Calculated properties

Compound & Symmetry & System & lab value & Theory & Remark & Result \\
\hline
TiMoC & I-4m2 & under biaxial strain of -0.5% in the (001) plane & - & GGA-PBE & - & density of states within about 0.2 eV of the Fermi level 0.604 states/eV per atom; energy relative to the unstrained cell 0.986 meV/atom; mean in-plane stress, positive in tension -2.215 GPa \\
BaSrCoNiO5 & Pmmm & under 4 GPa pressure & - & DFT-LDA & - & density of states within about 0.2 eV of the Fermi level 0.755 states/eV per atom; spin polarisation near the Fermi level -73.27 %; largest spin moment on one atom 1.880 μB \\
NbN & Fm-3m & - & shear modulus = 165 GPa (Voigt average of elastic constants measured by neutron scattering), Young's modulus = 360 GPa (cubic, 298 K), C11 = 608 GPa (295 K, neutron scattering), C12 = 134 GPa (295 K, neutron scattering), C44 = 117 GPa (295 K, neutron scattering) & GGA-PBE & - & density of states within about 0.2 eV of the Fermi level 0.497 states/eV per atom; shear modulus (Hill average) 128.2 GPa; Young's modulus (Hill average) 338.3 GPa; elastic constant C11 658.0 GPa; elastic constant C12 139.1 GPa; elastic constant C44 76.58 GPa \\
IrNiGe & P63/mmc & - & - & GGA-PBEsol & - & density of states within about 0.2 eV of the Fermi level 0.563 states/eV per atom \\
LaPb3 & Pm-3m & on the lattice of LaSn3 & - & GGA-PBEsol & doubtful & density of states within about 0.2 eV of the Fermi level 0.602 states/eV per atom; mean Fermi velocity 5.481 10⁵ m/s \\
MnCuCd2 & P4/mmm & - & - & GGA-PBE & - & density of states within about 0.2 eV of the Fermi level 0.617 states/eV per atom; spin polarisation near the Fermi level -50.96 %; largest spin moment on one atom 3.720 μB \\
Hf2N & P4_2/mnm & +2% uniaxial deformation along [001] & - & GGA-PBE & - & density of states within about 0.2 eV of the Fermi level 0.442 states/eV per atom; energy relative to the unstrained cell 6.508 meV/atom; uniaxial stress, positive in tension 6.683 GPa \\
FeMnAsCl & Pmm2 & - & - & rev-vdW-DF2 & - & density of states within about 0.2 eV of the Fermi level 0.585 states/eV per atom; mean Fermi velocity 2.728 10⁵ m/s; spin polarisation near the Fermi level 49.79 %; largest spin moment on one atom 2.459 μB \\
Nb2V2GeSi & P4mm & - & - & PW91 & - & density of states within about 0.2 eV of the Fermi level 0.518 states/eV per atom \\
NiCu5 & C2/m & -1.5% biaxial strain in the (001) plane & - & GGA-PBEsol & - & density of states within about 0.2 eV of the Fermi level 0.407 states/eV per atom; energy relative to the unstrained cell 6.049 meV/atom; mean in-plane stress, positive in tension -5.696 GPa \\
W2Si & I4/mcm & - & - & GGA-PBEsol & - & density of states within about 0.2 eV of the Fermi level 0.563 states/eV per atom \\
Mo2Al2CN3 & P3m1 & - & - & r2SCAN meta-GGA & - & density of states within about 0.2 eV of the Fermi level 0.313 states/eV per atom \\
GeTaCSn & Pmm2 & - & - & optB86b-vdW & - & density of states within about 0.2 eV of the Fermi level 0.552 states/eV per atom; mean Fermi velocity 4.670 10⁵ m/s \\
Mn2Co4InAl & R-3m & - & - & DFT-LDA & - & density of states within about 0.2 eV of the Fermi level 0.682 states/eV per atom; spin polarisation near the Fermi level 65.66 %; largest spin moment on one atom 2.629 μB \\
HfNb2O6 & I4/mmm & - & - & GGA-PBEsol & - & density of states within about 0.2 eV of the Fermi level 0.936 states/eV per atom \\
TaWSi4 & C2/m & +1.5% uniaxial deformation along [100] & - & GGA-PBE & - & density of states within about 0.2 eV of the Fermi level 0.247 states/eV per atom; energy relative to the unstrained cell 4.187 meV/atom; uniaxial stress, positive in tension 6.110 GPa \\
Si5C3 & Cm & (001) in-plane biaxial strain of -2.4%, no out-of-plane cell relaxation & - & GGA-PBE & - & density of states within about 0.2 eV of the Fermi level 0.114 states/eV per atom \\
Ni6GaSn & P-6m2 & (0001) in-plane biaxial strain of +3.6%, no out-of-plane cell relaxation & - & DFT-LDA & doubtful & density of states within about 0.2 eV of the Fermi level 0.745 states/eV per atom \\
PtPdNi2Si4 & Pm & under biaxial strain of -1.2% in the (001) plane & - & GGA-PBE & - & density of states within about 0.2 eV of the Fermi level 0.290 states/eV per atom; energy relative to the unstrained cell 3.267 meV/atom; mean in-plane stress, positive in tension -3.149 GPa \\
GeC & Cm & - & - & GGA-PBE & doubtful & density of states within about 0.2 eV of the Fermi level 0.064 states/eV per atom \\
RhCuAl3 & P-3m1 & - & - & r2SCAN meta-GGA & - & density of states within about 0.2 eV of the Fermi level 0.239 states/eV per atom \\
Mn3Ge & Pm-3n & +2% [001] uniaxial strain, lateral dimensions fixed & unstrained Mn3Ge (hexagonal, P63/mmc): ordered moment = 2 μB (for Mn, neutron diffraction) & GGA-PBEsol & - & density of states within about 0.2 eV of the Fermi level 1.455 states/eV per atom; spin polarisation near the Fermi level 42.44 %; largest spin moment on one atom 0.997 μB; energy relative to the unstrained cell 4.620 meV/atom; uniaxial stress, positive in tension 6.345 GPa \\
CoCuGe2 & Pmn2_1 & (100) in-plane biaxial strain of +1%, no out-of-plane cell relaxation & - & GGA-PBE & - & density of states within about 0.2 eV of the Fermi level 0.411 states/eV per atom \\
Zn4P2S & P4/mmm & - & - & GGA-PBE & doubtful & density of states within about 0.2 eV of the Fermi level 0.294 states/eV per atom \\
BaAl4 & I4/mmm & -3% biaxial strain in the (100) plane & - & GGA-PBE & - & density of states within about 0.2 eV of the Fermi level 0.278 states/eV per atom; energy relative to the unstrained cell 15.66 meV/atom; mean in-plane stress, positive in tension -3.671 GPa \\
KFe2Sb2 & I4/mmm & in the KFe2As2 lattice & - & SCAN & doubtful & density of states within about 0.2 eV of the Fermi level 0.300 states/eV per atom \\
FeIrMn2 & Fm-3m & - & - & GGA-PBE & - & density of states within about 0.2 eV of the Fermi level 0.949 states/eV per atom; mean Fermi velocity 2.989 10⁵ m/s; spin polarisation near the Fermi level 78.72 %; largest spin moment on one atom 2.669 μB \\
Ag2CuSb & Pmm2 & - & - & GGA-PBE & - & density of states within about 0.2 eV of the Fermi level 0.266 states/eV per atom \\
WAs & P6_3mc & - & - & GGA-PBE & - & density of states within about 0.2 eV of the Fermi level 0.961 states/eV per atom \\
NbAg & Cmmm & in the MoAg lattice & - & DFT-LDA & - & density of states within about 0.2 eV of the Fermi level 0.692 states/eV per atom \\
PdAgCuIn & P3m1 & - & - & GGA-PBE & - & density of states within about 0.2 eV of the Fermi level 0.343 states/eV per atom; mean Fermi velocity 8.323 10⁵ m/s \\
SnTe & R-3m & in the GeTe lattice & - & WC & doubtful & density of states within about 0.2 eV of the Fermi level 0.113 states/eV per atom \\